wattersite Hg5CrO6: theory against experiment

Density
- calculated, r2SCAN+U: 8.75 g/cm³
- measured: 8.91 g/cm³ (wattersite)

Volume
- calculated, r2SCAN+U: 18.2 Å³/atom
- measured: 17.91 Å³/atom (diffraction)